Task: estimate the DFT (PBEsol) result for tetragonal NbMoRu2 in P4/mmm (remark: without LO-TO splitting).
Answer: highest optical phonon frequency at Γ 210 cm⁻¹

Task: estimate the WC result for wurtzite SiGe in P63mc (remark: without LO-TO splitting).
Answer: highest optical phonon frequency at Γ 407 cm⁻¹
As measured, Si0.5Ge0.5 (diamond-type random alloy, Fd-3m) has a highest zone-centre phonon of 490 cm⁻¹ (film, 300 K, Raman scattering).

Q: What does DFT (LDA) give for cubic Na3OCl in Pm-3m (+2% biaxial strain in the (001) plane) (remark: without LO-TO splitting)?
A: The highest optical phonon frequency at Γ is 467 cm⁻¹.

Task: estimate the optB88-vdW result for 1T-PtSe2 in P-3m1 (remark: doubtful: it relaxed to a cell whose proportions differ from the given one's by over 8%; without LO-TO splitting).
Answer: highest optical phonon frequency at Γ 216 cm⁻¹

Task: estimate the DFT (PBEsol) result for trigonal YInN2 in P-3m1 (on the lattice of YScN2) (remark: without LO-TO splitting).
Answer: highest optical phonon frequency at Γ 614 cm⁻¹

Task: estimate the MACE-MPA-0 (machine-learned potential) result for a sheet of GeS (remark: without LO-TO splitting).
Answer: highest optical phonon frequency at Γ 303 cm⁻¹

Q: What does GFN1-xTB (tight binding) give for tetragonal ordered In0.625Ga0.375N in P-4 (remark: without LO-TO splitting)?
A: The highest optical phonon frequency at Γ is 483 cm⁻¹.

Task: estimate the DFT (PBE) result for orthorhombic ordered Sn0.5Ge0.5O2 in Cmmm (+1.5% biaxial strain in the (010) plane) (remark: without LO-TO splitting).
Answer: highest optical phonon frequency at Γ 721 cm⁻¹